| crystal | symmetry | system | expt. | theory | result |
|---|---|---|---|---|---|
| AlB2-type TiB2 | P6/mmm | - | shear modulus 263 GPa, Young's modulus 551 GPa (298 K), Poisson's ratio 0.11 (AlB2 type), C11 690 GPa (hexagonal, single crystal, 298 K), C12 48 GPa (single crystal, dynamic resonance), C13 95.25 GPa (single crystal, 300 K) | revPBE | isotropic shear modulus 248 GPa; aggregate Young's modulus 557 GPa; aggregate Poisson's ratio 0.121; elastic modulus C11 631 GPa; elastic modulus C12 66.0 GPa; elastic modulus C13 99.9 GPa |
| rock-salt AgBr | Fm-3m, #225 | on the r2SCAN structure | AgBr (phase not stated): smallest direct gap 4.44 eV (4.2 K, exciton peak plus binding energy, optical absorption) | r2SCANh | theoretical minimum direct band gap 3.86 eV |